Calculated properties

RhPtO₄ [Cmmm]; SevenNet-0 (machine-learned potential) (remark: without LO-TO splitting); top optical phonon 684 cm⁻¹
Ti₂Ru₄RhAl₃ [P4mm], under biaxial strain of -2.25% in the (110) plane; PET-OMAD-S (machine-learned potential); energy relative to the unstrained cell 17.84 meV/atom; mean in-plane stress, positive in tension -9.909 GPa
Pt₃Rh [Cmmm]; LDA; density of states within about 0.2 eV of the Fermi level 1.811 states/eV per atom
3R-tungsten(IV) sulfide, uniaxially strained by +1.6% along [112̄0]; HSE06@PBE; calculated band gap 1.34 eV [observed: unstrained WS2 (3R, R3m): optical gap = 2.07 eV]
V2WMoS8 [Pmm2], -0.75% biaxial strain in the (010) plane; PBE+D3(BJ); calculated band gap 0.00 eV
Si3C2Ge [Imm2], -2% biaxial strain in the (001) plane; PBE; calculated band gap 0.00 eV
Mg₆ZnO₇ [C2/m]; rigid-ion Morse (force field); bulk modulus 171 GPa
Ga₃PAsSb [Cm]; MACE-MPA-0 (machine-learned potential); energy of formation -0.30 eV per atom
PtGeSb₂Te₅ [P3m1], under biaxial strain of -1.5% in the (0001) plane; LDA; density of states within about 0.2 eV of the Fermi level 0.558 states/eV per atom
H₂CdO₂ [P3̄m1], -1.5% strain along [0001], no Poisson relaxation; PBE+D3(BJ) (remark: without LO-TO splitting); top optical phonon 3683 cm⁻¹ [observed: unstrained H2CdO2 (P-3m1): highest zone-centre phonon = 3607 cm⁻¹ (powder, infrared absorption)]
Cu₂InScO₄ [P2/m]; PBEsol (remark: doubtful); hole mass (harmonic mean over directions) 3.522 m_e
TiSnTaS₆, atomically thin sheet; r2SCAN; lattice constant a 6.221 Å; mean distance to the nearest neighbour 2.426 Å; height between the outermost atoms 2.813 Å; shortest distance from Ti to its first shell of neighbours 2.411 Å; longest distance from Ti to its first shell of neighbours 2.515 Å